Compound & Space group & Case & Theory & Remark & Result & experiment \\
\hline
HgTeCl & P-1 & isolated sheet, 2 layers thick & HSE06+D3 & - & valence band maximum below the vacuum level 5.81 eV & - \\
Sc₂Ge (scandium germanide) & P4/nmm & germanium-site tin (Sn_{Ge}), 1/8 substitution & r²SCAN & - & DOS near EF (about ±0.4 eV) 0.706 states/eV per atom & - \\
calcite (CaCO₃) & - & - & RS-DDH & - & calculated widest DOS gap near the Fermi level EF 9.171 eV; calculated E_gap (HOMO-LUMO) 9.171 eV & - \\
Sr2AuZn4Sn3 & P-4m2 & neutral Sr vacancy, 30-atom cell, from the pure elements & r2SCAN+SOC & doubtful: it includes the strain energy of another functional's geometry & E_f 3.11 eV & - \\
LiSr₄Bi₃O₁₂ (lithium strontium bismuth oxide) & Im-3m & - & HSE06 & doubtful & reciprocal of the direction-averaged inverse hole effective mass 1.309 m0 & - \\
NbWS₃Se & - & isolated sheet & r²SCAN & - & unit cell dimension a 3.310 Å; lattice constant b 5.738 Å; separation of the outermost nuclei along the surface normal 3.245 Å & - \\
Cs₂IrClBr₅ & I4mm & - & PBEsol & - & magnetic moment 0.11 Bohr magnetons per atom & - \\
Hf3NbAl8 & Cm & Zn substituting for Al (site 2 of 4), 1 in 24 & WC & doubtful: it includes the strain energy of another functional's geometry & substitutional energy -0.45 eV & - \\
ordered Mg₀.₆Zn₀.₄ (100) & Immm & 6.6 Å thick film & HSE06 & - & calculated electronic band gap 0.00 eV & - \\
γ′-TiCo₃ & - & titanium-site calcium (Ca_{Ti}), 1/8 substitution & r²SCAN & doubtful & DOS near EF (about ±0.4 eV) 0.737 states/eV per atom; spin polarisation near the Fermi level -87.72 %; total spin moment per cell 24.02 Bohr magnetons; maximum site-projected spin moment 1.391 Bohr magnetons & - \\
β-TeI & C2/m & sheet, 2 layers & HSE06+D3(BJ) & - & calculated lowest direct band-gap energy E_dir 1.612 eV; reciprocal of the direction-averaged inverse hole effective mass 1.106 m0 & bulk TeI (P-1): band gap 1.1 eV (300 K, thermal activation) \\
intermetallic Sc₃AgIn₂ & P-3m1 & silver-site gold (Au_{Ag}), 1/6 substitution & HSE12s & - & DOS near EF (about ±0.4 eV) 0.537 states/eV per atom & - \\
ZrCl & P-3m1 & sheet, 2 layers & mTASK & - & calculated electronic band gap 0.00 eV & - \\
Al₃N₂As & P6₃mc & - & rev-vdW-DF2 & - & DOS near EF (about ±0.4 eV) 0.117 states/eV per atom & - \\
alpha-Sn & Fd-3m & substitutional aluminum (Al_{Sn}), 12.5% Al-doped & LDA & - & DOS near EF (about ±0.4 eV) 0.392 states/eV per atom & - \\
intermetallic Hf₅TaRu₆ & Immm & neutral hafnium vacancy (V_{Hf}) (site 3 of 3), 24-atom supercell, elemental reference states & r²SCAN & - & E_f 3.36 eV & - \\